Crystal & Symmetry & observed & Theory & Bulk modulus [GPa] \\
\hline
Zn3Co2Tb3 & Cmcm, #63 & - & r²SCAN & 73 \\
NaCa2OsO6 & P21/c & - & r²SCAN & 93 \\
spinel CdAl2S4 & Fd-3m & CdAl2S4 (defect chalcopyrite, I-4): bulk modulus 44.6 GPa (second-order Birch-Murnaghan fit, high-pressure X-ray diffraction) & r²SCAN & 88 \\
wurtzite zinc telluride & - & ZnTe (zincblende, F-43m): bulk modulus 51 GPa & r²SCAN & 49 \\
Al4LuLa & F-43m, #216 & - & r2SCAN+rVV10 & 78 \\
SnTa4C2 & Cmcm, #63 & - & r²SCAN & 229 \\
ZnCu3 & P-6m2, #187 & - & r²SCAN & 146 \\
Bi2Ge3O9 & P63/m, #176 & - & r2SCAN+rVV10 & 58 \\
Ni7SbAs2 & I4/mmm, #139 & - & r²SCAN & 175 \\
V2Ni2SrO8 & I41cd, #110 & - & r2SCAN+U & 99 \\
Cu2MnS3 & Fdd2 & - & r²SCAN & 77 \\
ordered TiGe0.5Si0.5 & P21/m, #11 & - & r²SCAN & 145 \\
stillwellite-type barium borophosphate & - & - & r²SCAN & 89 \\
anti-Ruddlesden–Popper Ca4As2O & - & - & r²SCAN & 62 \\
Li3NbO4 & I-43m & - & r²SCAN & 104 \\
NaCsS & P4/nmm, #129 & - & r2SCAN+rVV10 & 25 \\
AgGa3As2Te2 & P-4m2 & - & r2SCAN+rVV10 & 60 \\
Sn3PbO8 & Immm, #71 & - & r²SCAN & 190 \\
La2SnSe & I41/amd & - & r²SCAN & 56 \\
Y3Ni4Ga4 & Immm & - & r²SCAN & 102 \\
cubic Laves phase Rh2Ca & - & - & PBEsol & 142 \\
Mn2Ca3O7 & Cmc21, #36 & - & r2SCAN+U & 165 \\
Rh5PrP2 & Immm, #71 & - & r²SCAN & 195 \\
TiOS & P213, #198 & - & r²SCAN & 153 \\
ordered Hg0.2Zn0.8S & R3m, #160 & - & r2SCAN+rVV10 & 76 \\
Fe2Mn5 & C2/c, #15 & - & r²SCAN & 92 \\
ZrP2 (zirconium diphosphide) & Pnma, #62 & - & r²SCAN & 131 \\
Y4Ni3Ge & Pmm2 & - & r²SCAN & 80 \\
SnIn4Se8 & P-4, #81 & - & r2SCAN+rVV10 & 29 \\
ilmenite-type VCuO3 & R-3, #148 & - & r2SCAN+U+rVV10 & 157 \\
Ta2W3Re2 & I4/mmm & - & r²SCAN & 305 \\
WC-type molybdenum mononitride & P-6m2, #187 & MoN (P63mc): bulk modulus 360 GPa (polycrystal, ultrasonic velocities) & r²SCAN & 371 \\